DFT results

ordered InSe0.75S0.25 in P3m1 by GW (G0W0@PBE) -> calculated VBM–CBM gap 1.0 eV
AgBiPCl in Pmn2_1 by PBE0 (remark: doubtful: the result may have an error that comes from the set-up or the analysis) -> calculated VBM–CBM gap 1.1 eV
Cs5RbI6 in P2/m by WC -> calculated VBM–CBM gap 3.8 eV
ordered Cd0.25Zn0.75Te in Amm2 by HSE06@PBE -> calculated VBM–CBM gap 1.6 eV
B3 ZnO by DFT-r2SCAN -> calculated VBM–CBM gap 1.1 eV [expt.: band gap = 3.27 eV (zinc blende)]
YInN2 in P4/nmm, (001)-plane biaxial strain: +1.5% by HSE06@PBE -> calculated VBM–CBM gap 1.7 eV
ordered Ga0.5Al0.5Sb in P3m1 by DFT (LDA) -> calculated VBM–CBM gap 0.2 eV
WSeTe, nanosheet by DFT-HSE06 -> calculated VBM–CBM gap 1.7 eV
ScAl3O6 in Cm by GW (G0W0@PBE) -> calculated VBM–CBM gap 7.0 eV
ordered Al0.2Ga0.8P0.2As0.8 in Cm by HSE06@PBE -> calculated VBM–CBM gap 1.5 eV
CuAlTi2O6 in R3, -0.75% biaxial strain in the (0001) plane by rev-vdW-DF2 -> calculated VBM–CBM gap 1.1 eV
ordered Sn0.125Si0.875 in P-43m by GW (G0W0@PBE) -> calculated VBM–CBM gap 0.7 eV
ordered Ta0.5Nb0.5VN2 in Pm, +0.75% uniaxial strain parallel to [100] by DFT-PBE -> calculated VBM–CBM gap 0.0 eV
Al3PAs2 in P3m1 by DFT (LDA) -> calculated VBM–CBM gap 1.2 eV
cubic CsPbBr3 in Pm-3m, +2.4% uniaxial strain along [110] by HSE06@PBE -> calculated VBM–CBM gap 2.3 eV
YLuO3 in I4/mcm, on the lattice of LaLuO3 by PBE0 -> calculated VBM–CBM gap 4.6 eV
CoRu3GeSi3 in Pm by DFT (LDA) -> calculated VBM–CBM gap 0.0 eV
β-SbO2 in C2/c by HSEsol -> calculated VBM–CBM gap 3.3 eV [expt.: SbO2 (Pna21): band gap = 3.26 eV (powder, UV-vis absorption at room temperature)]
MoSiC2 in P6_3mc, (0001)-plane biaxial strain: -1% by DFT-PBE -> calculated VBM–CBM gap 0.0 eV
layered perovskite Sr2MoO4 in I4/mmm, -2.4% uniaxial strain along [100] by DFT-PBEsol -> calculated VBM–CBM gap 0.0 eV [expt.: unstrained Sr2MoO4 (I4/mmm): band gap = 0 eV (a metal, no gap)]
ordered W0.25Mo0.75STe in P3m1 by rVV10 -> calculated VBM–CBM gap 0.0 eV
MgCd2Zn3O6 in C222, (010)-plane biaxial strain: -1% by PBEsol+D3 -> calculated VBM–CBM gap 0.6 eV
ScAlN2 in R3m by GW (G0W0@PBEsol) -> calculated VBM–CBM gap 4.0 eV
SnGe2O6 in C222 by HSE03 -> calculated VBM–CBM gap 4.1 eV